Calculated properties

Formula & Symmetry & Theory & Result & experimental value \\
\hline
orthorhombic LaGaO3 & Pnma & revPBE+D3, under hydrostatic pressure & bulk modulus K 159 GPa & bulk modulus 172 GPa (isothermal equation of state from diffraction to 2.2 GPa) \\
stephanite (Ag$_{5}$SbS$_{4}$) & - & hybrid DFT (HSE06) & lattice parameter a 7.766 Å; b 12.533 Å; c 9.020 Å & a = 7.833, b = 12.458, c = 8.527 Å (single crystal, 293 K, single-crystal X-ray diffraction, on the paper's own axes) \\